MACE-MPA-0 (machine-learned potential) predicts that MgHgSe2 (R3m) (remark: without LO-TO splitting) has a highest optical phonon frequency at Γ of 262 cm⁻¹.

PBEsol gives Cu₂InScO₄ (copper indium scandium oxide) (P3̄m1) (remark: without LO-TO splitting) a highest optical phonon frequency at Γ of 729 cm⁻¹.

PET-OMat-S (machine-learned potential) gives CuAu-ordered CuInTe₂ (remark: without LO-TO splitting) a highest optical phonon frequency at Γ of 169 cm⁻¹.

LDA gives InAlAsSb (R3m) (remark: without LO-TO splitting) a highest optical phonon frequency at Γ of 352 cm⁻¹.

PBE predicts that In₂AlSbAs₂ (Imm2) (remark: without LO-TO splitting) has a highest optical phonon frequency at Γ of 318 cm⁻¹.

LDA predicts that CsN2 (I4/mmm) (on the lattice of CsO2) (remark: without LO-TO splitting) has a highest optical phonon frequency at Γ of 1962 cm⁻¹.

PBE predicts that GaAlAs₂ (gallium aluminum arsenide) (R3m) (using the GaAlP₂ cell parameters) (remark: without LO-TO splitting) has a highest optical phonon frequency at Γ of 403 cm⁻¹.

WC gives a sheet of WS₂ (tungsten sulfide) (ε_biax = +0.8% in plane) (remark: without LO-TO splitting) a highest optical phonon frequency at Γ of 432 cm⁻¹.

r2SCAN predicts that rock-salt HfN (remark: without LO-TO splitting) has a highest optical phonon frequency at Γ of 499 cm⁻¹.

PET-OMat-S (machine-learned potential) gives RuCoNiAl₆ intermetallic (Imm2) (remark: without LO-TO splitting) a highest optical phonon frequency at Γ of 336 cm⁻¹.

PET-OMat-S (machine-learned potential) gives Ga₃PAsSb (P3m1) (using the In₃PAsSb cell parameters) (remark: without LO-TO splitting) a highest optical phonon frequency at Γ of 263 cm⁻¹.

PBEsol predicts that L10 NiFe ((001) plane strained biaxially by -1%) (remark: without LO-TO splitting) has a highest optical phonon frequency at Γ of 300 cm⁻¹.

GFN1-xTB (tight binding) gives Al₄PAs₂Sb (P3m1) (remark: without LO-TO splitting) a highest optical phonon frequency at Γ of 454 cm⁻¹.

PBE predicts that Al4P3As (Amm2) (on the lattice of Ga4P3As) (remark: without LO-TO splitting) has a highest optical phonon frequency at Γ of 417 cm⁻¹.

r2SCAN gives ThGeO₄ (I4₁/a) (remark: without LO-TO splitting) a highest optical phonon frequency at Γ of 774 cm⁻¹.

PET-MAD-S 1.6 (machine-learned potential) predicts that TaMo6 (Fmmm) (remark: without LO-TO splitting) has a highest optical phonon frequency at Γ of 214 cm⁻¹.

MACE-MPA-0 (machine-learned potential) gives MgPbTi₂O₆ (magnesium lead titanium oxide) (I4mm) (remark: without LO-TO splitting) a highest optical phonon frequency at Γ of 817 cm⁻¹.

r2SCAN gives GeSiO₄ (P2) (-0.5% strain applied along the [001] axis) (remark: without LO-TO splitting) a highest optical phonon frequency at Γ of 1121 cm⁻¹.

PBE gives In₂PAs (P3m1) (remark: without LO-TO splitting) a highest optical phonon frequency at Γ of 308 cm⁻¹.

PBE predicts that CuZn₂AlSe₄ (copper zinc aluminum selenide) (I4̄2m) (remark: without LO-TO splitting) has a highest optical phonon frequency at Γ of 333 cm⁻¹.

SevenNet-0 (machine-learned potential) predicts that WMoN2 (P-3m1) (remark: without LO-TO splitting) has a highest optical phonon frequency at Γ of 716 cm⁻¹.

r2SCAN gives BaSrTi₂O₆ (barium strontium titanium oxide) (Amm2) (remark: without LO-TO splitting) a highest optical phonon frequency at Γ of 721 cm⁻¹.

PET-MAD-S 1.6 (machine-learned potential) predicts that InGaP2 (P3m1) (+1.2% biaxial strain in the (0001) plane) (remark: without LO-TO splitting) has a highest optical phonon frequency at Γ of 348 cm⁻¹. As measured, unstrained InGaP2 (alloy, F-43m) has a highest zone-centre phonon of 372 cm⁻¹ (infrared transmission).

PET-OMAD-S (machine-learned potential) gives Ge₃Sn (P3m1) (remark: without LO-TO splitting) a highest optical phonon frequency at Γ of 262 cm⁻¹.

MACE-MPA-0+D3(BJ) (machine-learned potential) predicts that ZrGeO₄ (I4̄m2) (remark: without LO-TO splitting) has a highest optical phonon frequency at Γ of 697 cm⁻¹. Measurements on ZrGeO4 (I41/a) find a highest zone-centre phonon of 802 cm⁻¹ (powder, Raman spectroscopy).

LDA gives ZnGeN₂ (P3m1) (remark: without LO-TO splitting) a highest optical phonon frequency at Γ of 787 cm⁻¹. Measurements on ZnGeN2 (Pna21) find a highest zone-centre phonon of 785.9 cm⁻¹ (single crystal, polarized micro-Raman).

r2SCAN gives δ-MoC (remark: without LO-TO splitting) a highest optical phonon frequency at Γ of 352 cm⁻¹.

SevenNet-l3i5 (machine-learned potential) predicts that Pb₂ZrHfO₆ (lead zirconium hafnium oxide) (R3m) (remark: without LO-TO splitting) has a highest optical phonon frequency at Γ of 769 cm⁻¹.

PET-MAD-S 1.6 (machine-learned potential) predicts that In₃PSb₂ (I4̄m2) (remark: without LO-TO splitting) has a highest optical phonon frequency at Γ of 275 cm⁻¹.

PBEsol predicts that Ti3AlN (Pm-3m) (at 6 GPa) (remark: without LO-TO splitting) has a highest optical phonon frequency at Γ of 688 cm⁻¹.

PBE+D3(BJ) gives InTe (indium telluride) (C2/m) (using the InSe cell parameters) (remark: without LO-TO splitting) a highest optical phonon frequency at Γ of 214 cm⁻¹.

MACE-MPA-0+D3(BJ) (machine-learned potential) predicts that Al₂NP (R3m) (+3.38% shear deformation between [0001] and [11̄00]) (remark: without LO-TO splitting) has a highest optical phonon frequency at Γ of 653 cm⁻¹.